Computed values

Compound & Symmetry & System & Functional & Computed bandgap energy [eV] & experiment \\
\hline
orthorhombic KNaPdS2 & Cmc21 & - & PBEsol+DMFT & 1.58 & - \\
monoclinic Na4SiCN4 & C2/m & - & HSE & 2.25 & - \\
(100) orthorhombic Mn3Al2B2 surface & Cmmm & 4.3 Å film & GGA-PBEsol & 0.00 & - \\
(100) tetragonal Ca2CuO2Cl2 surface & I4/mmm & 7.6 Å film & HSEsol & 0.00 & bulk Ca2CuO2Cl2 (I4/mmm): band gap 2.0 eV (single crystal, 77 K, scanning tunnelling spectroscopy) \\
MgLaIrGe2 & I-4m2 & - & optB86b-vdW & 0.00 & - \\
IrPd3 & I4/mmm & (100) surface, 5.8 Å film & HSE & 0.00 & - \\
SrGeN2 & P21/c & (001) surface, 13.1 Å film & HSE12s+SOC & 2.57 & - \\
Ti3Rh6SnGe2 & Immm & - & HSE12 & 0.00 & - \\